Computed values

4H-SnS2 (P63mc, hexagonal), +1% uniaxial deformation along [11-20] by HSE06+D3 -> lattice parameter along the a axis 3.651 Å, unit cell dimension c 12.14 Å, volumetric mass density 4.304 g cm⁻³, mean nearest-neighbour distance 2.550 Å, minimum first-shell distance around Sn 2.550 Å, longest Sn bond length in the first coordination shell 2.566 Å [experiment: unstrained SnS2 (berndtite-4H, P63mc): a = 3.65, c = 11.8 Å; unstrained SnS2 (hexagonal, P-3m1): density 4.5 g/cm³]
tetragonal Ba2 Cu1 O7 Si2 (P-421m, tetragonal), at 2 GPa by HSE06 -> lattice parameter along the a axis 8.271 Å, unit cell dimension c 5.253 Å, volumetric mass density 4.679 g cm⁻³, mean nearest-neighbour distance 1.812 Å, minimum first-shell distance around O 1.598 Å, longest O bond length in the first coordination shell 1.668 Å [experiment: Ba2 Cu1 O7 Si2 (P-421m) at ambient pressure: a = 8.284, c = 5.313 Å (diffraction)]
Ca2BiInS5 (Cmc21), at 6 GPa by HSE06 -> lattice parameter along the a axis 3.866 Å, lattice constant b 16.75 Å, unit cell dimension c 11.87 Å, volumetric mass density 4.877 g cm⁻³, mean nearest-neighbour distance 2.593 Å, minimum first-shell distance around S 2.362 Å
Nb2VPt (P42/mmc), spins ferromagnetic by PBEsol -> lattice parameter along the a axis 5.043 Å, unit cell dimension c 4.990 Å, volumetric mass density 11.30 g cm⁻³, mean nearest-neighbour distance 2.572 Å
tetragonal Ni2 Rh1 Sn1 (P4/mmm, tetragonal) by PBEsol -> lattice parameter along the a axis 3.763 Å, unit cell dimension c 3.773 Å, volumetric mass density 10.53 g cm⁻³, mean nearest-neighbour distance 2.661 Å
tetragonal Cd1 Ru4 Y6 Zn1 (P4/mmm, tetragonal), -2.25% uniaxial deformation along [001] by r2SCAN -> lattice parameter along the a axis 3.454 Å, unit cell dimension c 42.21 Å, volumetric mass density 7.356 g cm⁻³, mean nearest-neighbour distance 2.961 Å, minimum first-shell distance around Ru 2.902 Å, longest Ru bond length in the first coordination shell 2.990 Å
orthorhombic Cl3 Y1 (Pmmn, orthorhombic) by HSE06+D3 -> lattice parameter along the a axis 3.599 Å, lattice constant b 6.951 Å, unit cell dimension c 9.263 Å, volumetric mass density 2.798 g cm⁻³, mean nearest-neighbour distance 2.651 Å [experiment: Cl3 Y1 (C2/m): density 2.67 g/cm³]
Gd2Cr15Fe2 (R-3m) by PBE+U -> lattice parameter along the a axis 8.340 Å, unit cell dimension c 12.92 Å
trigonal In2 Pb2 Po2 S3 (P-3m1, trigonal), +2.4% biaxial strain parallel to (0001) by r2SCAN+rVV10 -> lattice parameter along the a axis 4.293 Å, unit cell dimension c 16.34 Å, volumetric mass density 7.377 g cm⁻³, mean nearest-neighbour distance 2.957 Å, minimum first-shell distance around Po 2.930 Å, longest Po bond length in the first coordination shell 2.930 Å
monoclinic Br4 Cl2 Ru1 Tl2 (C2/m, monoclinic) by r2SCAN -> lattice parameter along the a axis 11.96 Å, lattice constant b 7.409 Å, unit cell dimension c 7.549 Å, volumetric mass density 5.717 g cm⁻³, mean nearest-neighbour distance 2.625 Å, lattice parameter β (conventional cell) 128.5 deg
orthorhombic In4 N1 Sb3 (I222, orthorhombic), at 2 GPa by PBEsol -> lattice parameter along the a axis 3.266 Å, lattice constant b 7.634 Å, unit cell dimension c 14.63 Å, volumetric mass density 7.637 g cm⁻³, mean nearest-neighbour distance 2.506 Å, minimum first-shell distance around Sb 2.912 Å
monoclinic As1 S3 Si1 (C2/m, monoclinic) by r2SCAN+rVV10 -> lattice parameter along the a axis 13.50 Å, lattice constant b 3.458 Å, unit cell dimension c 9.584 Å, volumetric mass density 2.980 g cm⁻³, mean nearest-neighbour distance 2.212 Å, lattice parameter β (conventional cell) 97.07 deg